DFT results

Compound & Symmetry & Case & experimental value & Functional & Remark & Result \\
\hline
La$_{2}$AgAl$_{7}$ & #99 & point defect Pb$_\text{Al}$ (site 4 of 5), substituted fraction x = 1/28 & - & r²SCAN+SOC & - & density of states within about 0.4 eV of the Fermi level 0.366 states/eV per atom \\
NbSiSb(100) slab & #129 & film 3.6 angstroms in thickness & - & r2SCAN & - & work function 4.39 eV \\
Sc$_{4}$In$_{3}$N$_{7}$ & #44 & neutral point defect v$_\text{N}$ (site 1 of 7), supercell size: 28 atoms & - & HSE06 & - & calculated widest gap near the Fermi level 1.111 eV; calculated gap between filled and empty levels 0.000 eV \\
Sc$_{2}$GeSe$_{4}$ & #141 & point defect In$_\text{Ge}$, substituted fraction x = 1/4 & - & LDA & - & substitution energy -0.66 eV \\
Ag3Al & C2/m & - & - & r2SCAN & - & density of states within about 0.4 eV of the Fermi level 0.268 states/eV per atom \\
WPt14Pd & P4/mmm & neutral W-on-Pt antisite (site 2 of 5), 32-atom cell, from the pure elements & - & r2SCAN & - & defect formation energy -0.14 eV \\
Mg$_{4}$Zn$_{3}$O$_{7}$ & #44 & point defect N$_\text{O}$ (site 4 of 7), 2.86% N-doped & - & PBEsol & - & net spin moment of the cell 1 μB; largest spin moment on one atom 0.321 μB \\
Ti$_{2}$Au$_{2}$C & #166 & - & - & PET-OMAD-S (machine-learned potential) & - & volume 14.3 Å³/atom \\
NiCuS$_{4}$ & #15 & atomically thin sheet, 2 layers thick & - & r²SCAN+rVV10 & doubtful: the average over energy may be far from the value at the Fermi level itself, and can even change the other way & density of states within about 0.2 eV of the Fermi level 0.584 states/eV per atom \\
In3AlN3P & P3m1 & - & - & HSE06 & - & calculated band gap 0.00 eV \\
RuRh$_{7}$ & #225 & neutral point defect v$_\text{Ru}$, supercell size: 32 atoms & - & PBEsol & - & density of states within about 0.4 eV of the Fermi level 1.223 states/eV per atom \\
AgNiO2 & C2/c & (001) surface, 5.0 Å film & - & HSE06 & - & largest spin moment on one atom 0.960 μB \\
ordered Sb$_{2}$S$_{1.5}$Te$_{1.5}$ & #10 & atomically thin sheet, 2 layers thick & - & rMS-RPBEl & doubtful: the gap is so narrow that the bands may be crossed or inverted & calculated smallest direct gap 0.360 eV \\
Ta$_{2}$NbIr & #131 & point defect Pt$_\text{Ir}$, substituted fraction x = 1/8 & - & HSE06 & - & density of states within about 0.4 eV of the Fermi level 0.458 states/eV per atom \\
CsKPdH$_{2}$ & #107 & neutral point defect K$_\text{Cs}$, 25-atom cell, μ$_{i}$ = μ$_{i}$(pure element) & - & SevenNet-l3i5 (machine-learned potential) & doubtful: it relaxed to a cell whose proportions differ from the given one's by over 8% & defect formation energy -0.13 eV \\
V5Se4 & I4/m & Ag substituting for V (12-fold site), 1 in 15 & - & r2SCAN & - & substitution energy 2.91 eV \\
Ti2PBi & P63/mmc & (11-20) surface, 7.3 Å film & - & r²SCAN+SOC & - & density of states within about 0.2 eV of the Fermi level 0.680 states/eV per atom \\
cubic monostrontium ruthenate & #221 & - & SrRuO3 (Pnma): shear modulus = 60.1 GPa (sound velocities), Young's modulus = 161 GPa (sound velocities) & r2SCAN & - & density of states within about 0.4 eV of the Fermi level 0.273 states/eV per atom; spin polarisation near the Fermi level -55.90 %; shear modulus (Hill average) 95.85 GPa; Young's modulus (Hill average) 244.7 GPa; elastic constant C11 361.2 GPa; elastic constant C12 93.06 GPa \\
FeAsO4 & P-1 & Mn substituting for Fe, 1 in 10 & - & HSE06 & - & lattice constant a 5.420 Å; lattice constant b 5.499 Å; lattice constant c 6.502 Å; mean distance from the doped site to its 5 nearest neighbours 1.938 Å; change in volume per atom -0.559 % \\
Pd$_{10}$ZnAg & #12 & - & - & MACE-MPA-0 (machine-learned potential) & - & shear modulus (Hill average) 43.91 GPa; Young's modulus (Hill average) 119.2 GPa; highest zone-centre vibration of the computed cell 201.3 cm⁻¹; energy of mixing from Pd5Zn and Pd5Ag in the C2/m structure -2.861 meV/atom; Poisson's ratio (Hill average) 0.357; longitudinal speed of sound in a polycrystal 4.240 km/s \\
Ca$_{4}$GeSe$_{5}$ & #79 & neutral point defect Ge$_\text{Ca}$, supercell size: 30 atoms & - & HSE06 & - & calculated widest gap near the Fermi level 2.744 eV; calculated gap between filled and empty levels 2.744 eV \\
Ta$_{4}$FeP & #124 & neutral point defect v$_\text{Fe}$, 24-atom cell, μ$_{i}$ = μ$_{i}$(pure element) & - & r2SCAN & - & defect formation energy 2.25 eV \\
Na$_{2}$PtS$_{2}$(010) slab & #71 & film 9.9 angstroms in thickness & - & HSE06 & - & ionization energy 5.36 eV \\
FeMnAl2 & P4/mmm & - & - & r2SCAN & - & lattice constant a 2.889 Å; lattice constant c 5.967 Å \\